First-principles data

Crystal; Space group; Functional; Result; expt.
C15 YFe2; Fd-3m; HSE06; "spin magnetic moment of Y 0.70 μ_B; spin magnetic moment of Fe 3.02 μ_B"; ordered moment = 1.77 μB (MgCu2 type, for Fe)
hcp Y; -; PBE0; spin magnetic moment of Y 0.40 μ_B; -
YFe₃; R-3m; r²SCAN+rVV10; "spin magnetic moment of Y 0.52 μ_B; spin magnetic moment of Fe 2.68 μ_B"; ordered moment = 1.77 μB (polycrystal, for Fe, 2 K, mean over Fe sites)